DFT results

DFT-r2SCAN predicts that Al₄CuRu in I422 has a density of states N(E) averaged over approximately E_F ± 0.2 eV of 0.462 states/eV per atom, an isotropically averaged Drude plasma energy of 5.928 eV, an ω_p (basal plane) of 6.560 eV, a ħω_p,c of 4.400 eV, a ⟨ρλ⟩ (orientational average) of 9.641 10⁻¹⁶ Ω m² and a bulk resistivity × MFP, basal plane of 7.986 10⁻¹⁶ Ω m².

DFT (LDA) predicts that antifluorite Na2S in Fm-3m (-2% biaxial strain in the (001) plane) has a volume of 21.4 Å³ per atom. Experiment gives unstrained Na2S (Fm-3m) a volume of 23.39 Å³/atom (diffraction).

PET-MAD-S 1.6 (machine-learned potential) gives AlScN₂ in R3m (uniaxially strained by +0.8% along [1-100]) a volume of 12.5 Å³ per atom.

DFT-PBEsol predicts that CdZn2O3 in I4/mmm has an enthalpy of formation of -1.20 eV per atom.